Sn₃Mg₂Se₂Te₃ in Immm | HSE06 | calculated energy gap 0.64 eV
ScPt7 in Fm-3m | PBEsol | electronic density of states near the Fermi level (within about 0.4 eV) 0.938 states/eV per atom
Mg₃NiIn₃Ge₂ in P-62m | r2SCAN | lattice constant a 7.198 angstrom | unit cell dimension c 3.957 angstrom | volumetric mass density 5.811 g/cm3 | ⟨d_NN⟩ 2.728 angstrom | min. internuclear distance 2.668 angstrom
Ba2ScSnO6 in Fm-3m, neutral H interstitial, 30-atom cell, from the pure elements | r2SCAN+SOC (remark: doubtful: it includes the strain energy of another functional's geometry) | ΔE_f -1.85 eV
Ti₃Co₂Cu (10-10) surface in P-3m1, 7.2 Å thick film | r2SCAN (remark: doubtful) | WF 3.62 eV
LiBa₃Nb₂O₉ in P-3m1, neutral Li on the Nb site, 30-atom supercell | PBEsol | electronic density of states near the Fermi level (within about 0.4 eV) 0.887 states/eV per atom
ZnB₂C₈N₈ in P-3m1, isolated sheet, 2L | HSE06+D3 | cleaving energy 0.36 J/m^2
CdZnS₂ in P-4m2, neutral interstitial O atom, 32-atom supercell | r2SCAN | maximum host-atom displacement 0.688 angstrom
CoPt₈ (1 1 0) surface in I4/mmm, 5.8 Å thick film | GAM | total magnetic moment per atom 0.57 μB per atom
Mn₂TiS₄ in Cm | HSE12 | calculated energy gap 0.00 eV
Ti₂NbAl₉ (0 0 1) surface in Immm, 11.5 Å thick film | PBEsol | electronic density of states near the Fermi level (within about 0.2 eV) 0.569 states/eV per atom
Ca₅PdAg₄ (1 0 1) surface in P4/mmm, 7.1 Å thick film | HSE06 | calculated energy gap 0.00 eV
Ta₂Pd₉Ni in P4/mmm, neutral Ta on the Ni site, vs. pure elements, 48 atoms/cell | PBEsol | ΔE_f -1.21 eV
Cu₃Sc₂AlSiSe₈ in P-4 | PBEsol | formation enthalpy -0.73 eV per atom
Ge₂SeTe in P2₁/m | HSE06 | calculated min. direct gap 0.592 eV
Ta₅Mo₄ in I4/mmm | PET-OMat-S (machine-learned potential) | formation enthalpy -0.15 eV per atom
Zr₂TaGe₆ in C222 | HSE06 (remark: doubtful: it includes the strain energy of another functional's geometry) | formation enthalpy -0.48 eV per atom
BaLaFeBiO₆ in Cm | r2SCAN | electronic density of states near the Fermi level (within about 0.4 eV) 0.121 states/eV per atom | spin polarization P close to the Fermi level -10.75 % | max. atomic spin moment m_s 3.823 μ_B
CuC4NH3I in P-1 | DD-r2SCANH | calculated largest spacing between adjacent energy levels near the Fermi level 2.347 eV | calculated HOMO-LUMO energy gap ΔE_HL 2.347 eV [experiment: band gap 2.28 eV (powder, diffuse reflectance)]
CuF₃ in Im-3, Pt substitutional on Cu, substitution level 1/8 | r2SCAN (remark: doubtful) | energy of substitution -0.67 eV
CaIrO₃ (0001) surface in R-3, 9.7 Å thick film | HSE06 | max. atomic spin moment m_s 0.556 μ_B
A15 Nb₃Ir, Bi substitutional on Ir, substitution level 1/8 | HSE06 | electronic density of states near the Fermi level (within about 0.4 eV) 0.612 states/eV per atom
scheelite ScVO₄ (0 0 1) surface, 5.3 Å thick film | HISS | ionization potential (IP) 9.68 eV
Zr₃Pd₂Zn in P4mm, Au substitutional on Pd (13-fold site), substitution level 1/8 | r2SCAN | energy of substitution 0.26 eV